Q: What does PBEsol give for Fe3PtNi4 in P4/mmm (+1% uniaxial strain along [001], other dimensions held)?
A: The net magnetization is 1.4 μ_B/atom.

Q: What does PBE give for Au2BiSn in P-6m2 (remark: doubtful)?
A: The mean Fermi velocity ⟨vF⟩ is 7.764 10⁵ m/s.

Q: What does r2SCAN give for Mg3Zn2S3Se2 in Cm?
A: The calculated band-gap energy is 2.9 eV.

Task: estimate the PBE result for Ta3CoPt2Al3 in P-62c.
Answer: average volume per atom 16 Å^3/atom

Task: estimate the PBE result for In5Sn in C2/m (-0.75% biaxial strain in the (010) plane).
Answer: average volume per atom 28 Å^3/atom

Q: What does PBE+U give for In2Mn2O7 in Fd-3m?
A: The maximum spin magnetic moment on a single atom is 3.190 Bohr magnetons.

Task: estimate the RPBE+D3 result for an isolated sheet of AlBP2.
Answer: E_vac − E_CBM 3.5 eV

Q: What does PBE give for WMoGe2Si2 in P4mm?
A: The ρλ product along [001] is 37.10 10⁻¹⁶ Ω m².

Task: estimate the PBE result for Cu3In in Pm-3m.
Answer: ρ 8.778 g/cm3, average nearest-neighbor distance 2.734 Å, unit-cell parameter a 3.866 Å and average nearest-neighbor distance at the 12-coordinate In site 2.734 Å

Task: estimate the PBE+D3(BJ) result for beta-BiI (+2.4% biaxial strain in the (100) plane).
Answer: direction-averaged hole mass mh (harmonic mean) 0.220 mₑ, strain energy per atom 4.268 meV/atom and average in-plane stress (σxx + σyy)/2 (tensile > 0) 0.706 GPa

Q: What does PBEsol give for monoclinic ZrO2 in P21/c?
A: The average volume per atom is 12 Å^3/atom.
As measured, it has a volume of 11.70 Å³/atom (diffraction).

Task: estimate the PBE+U result for Mn3FeNi3O8 in C2/m.
Answer: unit-cell parameter a 10.41 Å, lattice parameter b 6.197 Å, lattice parameter c 6.077 Å and lattice parameter β (conventional cell) 125.4 °

Task: estimate the PBEsol result for MgGeZn2O4 in Ima2.
Answer: formation enthalpy -1.5 eV atom⁻¹

Q: What does SCAN give for rock-salt InN in Fm-3m?
A: The G_VRH is 112.8 GPa, the modulus of elasticity (Hill average) is 284.2 GPa, the C11 is 310.6 GPa, the C12 is 140.7 GPa and the C44 is 136.3 GPa.

Q: What does LDA (VWN) give for NiAu2InSn in P3m1?
A: The calculated band-gap energy is 0.0 eV.

Q: What does GW (G₀W₀@PBEsol) give for InGaAl2N4 in Pm (+1.5% uniaxial strain along [100])?
A: The calculated smallest valence-to-conduction band gap at the same k-point is 2.728 eV.

Task: estimate the PBE result for C15 ScIr2 (-0.8% biaxial strain in the (110) plane).
Answer: average volume per atom 17 Å^3/atom
In the lab, unstrained ScIr2 (Fd-3m) shows a volume of 16.53 Å³/atom (diffraction).

Q: What does GFN1-xTB (tight binding) give for TiO2 in P3221 (+0.8% biaxial strain in the (0001) plane)?
A: The min. optical phonon freq. at Γ (imag. as negative) is 43.81 1/cm.

Q: What does LDA give for an isolated sheet of Sb2S3 (-2% uniaxial strain in its plane, at right angles to a shortest lattice vector)?
A: The calculated band-gap energy is 1.0 eV.

Q: What does PBEsol give for FeNi3B4 in Pm?
A: The formation enthalpy is -0.4 eV atom⁻¹.

Task: estimate the revPBE+D3(BJ) result for Ge2CO2 in I-4m2 (remark: doubtful).
Answer: direction-averaged hole mass mh (harmonic mean) 0.694 mₑ

Q: What does PBE give for B2 NiAl?
A: The C44 is 117.8 GPa, the Poisson's ratio from the Hill-averaged bulk and shear moduli is 0.307, the aggregate compressional wave velocity VP is 6.576 km s⁻¹, the transverse sound velocity vt of the polycrystalline aggregate is 3.470 km s⁻¹ and the θD from the mean sound velocity is 502.9 K.
Measurements on it find a C44 of 112.1 GPa (single crystal) and a Poisson's ratio of 0.31 (CsCl type (B2)).

Q: What does optB88-vdW give for Ta3CN2 in C2/m (-1% uniaxial strain along [100])?
A: The DOS within ~0.4 eV of EF is 0.363 states/eV per atom.

Q: What does LDA+U give for Mn5SbO12 in C2/m (+2.4% biaxial strain in the (001) plane)?
A: The net magnetization is 0.9 μ_B/atom.